Calculated properties

ZnNi₄O₅ (space group C2/m) by r2SCAN meta-GGA -> volume 9 Å³ per atom
BaB₄S₇ (space group Pmn2₁) by r²SCAN+rVV10 -> volume 16 Å³ per atom
Tb₃Co₂Ge₄ (space group C2/m) by r2SCAN meta-GGA -> volume 19 Å³ per atom
chalcopyrite-type LiPN₂ by r2SCAN meta-GGA -> volume 9 Å³ per atom; vs measured: volume = 9.31 Å³/atom (diffraction)
MgP₂ (space group Pna2₁) by r2SCAN meta-GGA -> volume 23 Å³ per atom
Y2TiN3 (space group I4/mmm) by r2SCAN meta-GGA -> volume 13 Å³ per atom
perovskite PrScO₃ by r2SCAN meta-GGA -> volume 13 Å³ per atom; vs measured: volume = 13.01 Å³/atom (298 K, diffraction)
ordered Ga₀.₅Al₁.₅O₃ (space group R3̄) by r2SCAN meta-GGA -> volume 9 Å³ per atom
MgPt5Si (space group P4/mmm) by r2SCAN meta-GGA -> volume 15 Å³ per atom
B2 NiAl by r2SCAN meta-GGA -> volume 12 Å³ per atom; vs measured: volume = 11.96 Å³/atom (diffraction)
Cs₂SnTe₅ (space group I4/mcm) by r²SCAN+rVV10 -> volume 40 Å³ per atom
KLiTe (space group P4/nmm) by r2SCAN meta-GGA -> volume 30 Å³ per atom; vs measured: volume = 30.12 Å³/atom (diffraction)
Y₆Ni₂Rh (space group Immm) by r2SCAN meta-GGA -> volume 24 Å³ per atom
ordered Mg₀.₂₅Hg₀.₂₅Cd₀.₅S (space group Pmn2₁) by r²SCAN+rVV10 -> volume 24 Å³ per atom
La₂Te₅ (space group Cmcm) by r²SCAN+rVV10 -> volume 32 Å³ per atom
HfIn (space group P4/mmm) by r2SCAN meta-GGA -> volume 21 Å³ per atom
YbNi₄Cd (space group F4̄3m) by r2SCAN meta-GGA -> volume 14 Å³ per atom
Sc₄As₃S (space group Cmmm) by r²SCAN+rVV10 -> volume 20 Å³ per atom
BaP₂ (space group P2₁/c) by r2SCAN meta-GGA -> volume 27 Å³ per atom
ordered Mg₀.₂₅Zn₀.₇₅O (space group Pm3̄m) by r²SCAN+rVV10 -> volume 10 Å³ per atom
Zr₅Al₄ (space group P6₃/mcm) by r²SCAN+rVV10 -> volume 20 Å³ per atom
Ag₂ZnSnSeS₃ (space group Cm) by r2SCAN meta-GGA -> volume 24 Å³ per atom
Cu₄TiTe₄ (space group I4̄2m) by r²SCAN+rVV10 -> volume 23 Å³ per atom
HfPtSi (space group Pnma) by r2SCAN meta-GGA -> volume 16 Å³ per atom; vs measured: volume = 15.91 Å³/atom (diffraction)